Simulation summary

According to PET-MAD-S 1.6+D3(BJ) (machine-learned potential), Ga3AlN4 (space group P-43m) (+1.6% biaxial strain in the (001) plane) has a mean atomic volume of 11.2 Å³/atom.
At the PBE+U level, La3Fe5SiO14 (space group P3) shows a mean atomic volume of 13.3 Å³/atom.
At the GFN1-xTB (tight binding) level, Co3NiSi8 (space group C2/m) (+3% biaxial strain in the (100) plane) shows a mean atomic volume of 14.4 Å³/atom.
According to PBE+U, Li2CdCrF7 (space group Ima2) has a mean atomic volume of 13.7 Å³/atom.
According to LDA, Mo2VReS8 (space group Pmm2) (+2% biaxial strain in the (010) plane) has a mean atomic volume of 16.8 Å³/atom.
At the HSE06 level, K2AgAlCl6 (space group Fm-3m) (+1.6% biaxial strain in the (001) plane) shows a calculated electronic band gap of 3.59 eV.
At the PBEsol level, Cu2O (space group Pn-3m) (+1.2% biaxial strain in the (110) plane) (remark: without LO-TO splitting) shows an ω_max(Γ) of 656 cm^-1. As measured, unstrained Cu2O (cuprite, Pn-3m) has a highest zone-centre phonon of 605 cm⁻¹ (single crystal, infrared reflectance with Kramers-Kronig transformation).
At the HSE06 level, Cd2HfGeO6 (space group R3) (at 4 GPa) shows a calculated smallest direct gap of 3.921 eV.
According to SevenNet-0+D3(BJ) (machine-learned potential), SbTaBr8 (space group P2/m) has a bulk modulus B0 of 15 GPa.
At the PBEsol level, ordered Cd0.25Zn0.75Se (space group P3m1) shows a mean atomic volume of 23.8 Å³/atom.
At the r2SCAN0 level, Al3P2Sb (space group Imm2) (on the lattice of Ga3P2Sb) shows a calculated electronic band gap of 2.34 eV.
At the PBE level, Os2BSb (space group P21) shows a DOS near EF (about ±0.2 eV) of 0.719 states/eV per atom.
According to rigid-ion Morse (force field), GeSi2O6 (space group C222) (+1.6% biaxial strain in the (001) plane, other dimensions held) has a total energy per atom referenced to zero strain of 6.254 meV/atom and a mean in-plane stress σ∥ (positive = tensile) of 4.099 GPa.
At the PET-MAD-S 1.6 (machine-learned potential) level, scotlandite (lead sulphite) (+0.75% biaxial strain in the (010) plane) shows a total energy per atom referenced to zero strain of 0.562 meV/atom and a mean in-plane stress σ∥ (positive = tensile) of 0.773 GPa.
According to SevenNet-0 (machine-learned potential), NaLaTi2O6 (space group P4/mmm) (remark: without LO-TO splitting) has an ω_max(Γ) of 724 cm^-1.
According to PBE, SrIn2SbP (space group P63mc) (remark: without LO-TO splitting) has an ω_max(Γ) of 231 cm^-1.
At the HSE06 level, a nanosheet of ordered Mg0.5Zn0.5Cl2 shows a calculated electronic band gap of 6.51 eV.
According to PET-OMat-S (machine-learned potential), ScWC2 (space group P63/mmc) (remark: without LO-TO splitting) has an ω_max(Γ) of 692 cm^-1.
At the PBEsol level, PtAl3 (space group C2/m) shows an enthalpy of formation of -0.49 eV atom⁻¹.
At the PW91 level, ScPdZnAl (space group F-43m) shows a calculated electronic band gap of 0.00 eV.
According to rev-vdW-DF2, β-SnS (space group Cmcm) has a unit-cell edge length a of 4.086 Å, a cell parameter along the b axis of 11.51 Å, a cell length c of 4.101 Å, a ρ_calc of 5.191 g/cm³, a mean nearest-neighbor separation of 2.604 Å and a minimum first-shell distance around S of 2.604 Å. When SnS (orthorhombic, Pnma) is measured, the density is 5.08 g/cm³.
According to PBEsol, K2Sb2Al2O7 (space group P-3m1) (+3.6% shear strain between [1-100] and [0001]) has a mean nearest-neighbor separation of 1.952 Å, a minimum first-shell distance around K of 2.826 Å and a maximum first-shell bond length around potassium of 3.015 Å.
At the PBEsol+U level, La2CrO6 (space group I-42m) shows a me* of 1.38 m_0.
At the PBEsol level, delafossite CuRhO2 (space group R-3m) shows a harmonic average of the effective mass of holes over crystal directions of 1.966 m_0.